Calculated properties

crystal & symmetry & system & theory & calculated band gap [eV] & experimental value \\
\hline
Al$_2$InGa$_3$As$_2$Sb$_4$ & No. 5 & - & r2SCAN+D3(BJ)-ATM+SOC & 0.0 & - \\
NiCu2Si & I-4m2 & (100) surface, 3.6 Å film & HSE06 & 0.0 & - \\
hexagonal LiO & No. 194 & - & BLYP+D3 & 2.3 & optical gap = 3.0 eV (powder, 295 K, UV/Vis diffuse reflectance) \\
Al2In2BN2As3 & Pm & - & HSE06 & 0.0 & - \\
Al$_4$PAsSb$_2$ & No. 156 & - & EV93 & 0.6 & - \\
BaCrO$_4$(001) surface & No. 63 & 7.9 Å thick film & TASK & 3.4 & bulk BaCrO4 (Pnma): band gap = 2.6 eV \\
V$_3$Cr$_3$Ge$_2$(10$\bar{1}$0) surface & No. 155 & 7.5 Å thick film & HSE06 & 0.0 & - \\
CuP$_4$ & - & (010) slab, approximately 7 Å thick, with As on the outermost P sites & PBEsol & 0.0 & - \\
ilmenite ZnSnO$_3$(10$\bar{1}$1) surface & - & 17.5 Å thick film & HISS & 4.0 & bulk ZnSnO3 (R-3): optical gap = 3.7 eV (at an unstated temperature, by optical absorption) \\
Ga$_2$I$_3$(100) surface & No. 14 & 12.8 Å thick film & r2SCAN & 2.4 & - \\
LiP(010) surface & No. 14 & 4.9 Å thick film & HLE17 & 0.2 & - \\
Sn3WSe8 & P-3m1 & - & HSE06 & 0.0 & - \\
Zr$_2$Ta$_2$MoC$_5$ & No. 44 & - & HSE06 & 0.0 & - \\
BaCu & R-3m & (11-20) surface, 6.6 Å film & r2SCAN+SOC & 0.0 & - \\
Pd$_3$NiSb$_8$ & No. 148 & - & HSE06 & 0.0 & - \\
MgAg$_3$Ga$_3$ & - & (10$\bar{1}$1) slab, thickness: approx. 13 Å, indexing: ordered cell, substitution: Li for outermost Ag & HSE06 & 0.0 & - \\